At the DFT-PBEsol level, PrScAgZn (space group #99) shows a density of states within about 0.2 eV of the Fermi level of 2.628 states/eV per atom, a mean Fermi velocity of 1.043 10⁵ m/s, a spin polarisation near the Fermi level of 70.72 % and a largest spin moment on one atom of 2.119 μB.
According to PBE+D3(BJ), a two-dimensional structure of WMoTe4 (space group #31) (1 layer) has a formation energy of -0.05 eV/atom.
At the DFT-HSE06 level, Bi substituting for Sn in SnGe2O6 (space group #15) (1 in 4) shows a calculated widest gap near the Fermi level of 2.086 eV, a calculated gap between filled and empty levels of 1.064 eV, a net spin moment of the cell of 1 μB and a largest spin moment on one atom of 0.194 μB.
Measurements on Bi (phase not stated) find a mean surface energy of 0.55 J/m² (523 K). At the r2SCAN+rVV10 level, the rhombohedral elemental bismuth (11-20) surface (4.6 Å film) (remark: doubtful: it includes the strain energy of another functional's geometry) shows a surface energy of 0.38 J/m2.
In experiments on bulk Ge2SSe (alloy, Pnma), the band gap is 1.38 eV (polarised absorption and photoreflectance). At the DFT (LDA) level, a two-dimensional structure of Ge2SSe (space group #11) (2 layers) shows a calculated band gap of 1.05 eV.
According to DFT-HSE06, a sheet of 4H-SnSe2 (space group P63mc) (2 layers) has an ionization energy of 6.42 eV.
According to DFT-PBE, the CoNiGeSi (001) surface (space group #11) (11.7 Å film) (remark: doubtful: it includes the strain energy of another functional's geometry) has a surface energy of 1.66 J/m2.
According to DFT-r2SCAN, CuPt-ordered Ga2PAs (space group R3m) (remark: doubtful: it includes the strain energy of another functional's geometry) has a formation energy of -0.48 eV/atom.
At the DFT (LDA) level, a neutral S vacancy (site 1 of 3) in Cd2SSe (space group Cm) (36-atom cell, from the pure elements) (remark: doubtful: it includes the strain energy of another functional's geometry) shows a formation energy of 3.26 eV.
According to PET-OMat-S (machine-learned potential), In3P2As (space group #156) has a volume of 27.5 Å³/atom.
At the DFT-PBE level, Cd substituting for Y in ScYAlN3 (space group #156) (1 in 4) (remark: doubtful: a missing or small moment may come from starting with too little spin, or none) shows a net spin moment of the cell of 0.000 μB and a largest spin moment on one atom of 0.000 μB.
According to DFT (LDA), Ga substituting for Cd in ZnCdGeSiO6 (space group #146) (1 in 4) (remark: doubtful: it includes the strain energy of another functional's geometry) has a substitution energy of 0.50 eV.